DFT results

* O₄₈ScSr₁₆Ta₈Y₇ (I4/m, No. 87): DFT (r2SCAN) mean atomic volume 14.0 Å3/atom
* Be₁₆Hg₁₆STe₃₁ (C2, No. 5): HSEsol mean atomic volume 26.8 Å3/atom
* half-Heusler LuPtSb (F4̄3m, No. 216): DFT (r2SCAN) mean atomic volume 22.8 Å3/atom
* titanium trisulfide (P2₁/m, No. 11): vdW-DF-cx mean atomic volume 18.0 Å3/atom; vs experiment: volume = 18.12 Å³/atom (293 K, diffraction)
* CaIn₂Se₄ (R3̄m, No. 166): r2SCAN+rVV10 mean atomic volume 29.1 Å3/atom
* CuO₂Rb₃ (P2₁/c, No. 14): DFT (r2SCAN) mean atomic volume 23.6 Å3/atom; vs experiment: volume = 23.79 Å³/atom (diffraction)
* In₄NiPr (Cmcm, No. 63): r2SCAN+rVV10 mean atomic volume 22.2 Å3/atom
* bismuth germanate (I4̄3d, No. 220): r2SCAN+rVV10 mean atomic volume 15.1 Å3/atom; vs experiment: volume = 15.22 Å³/atom (diffraction)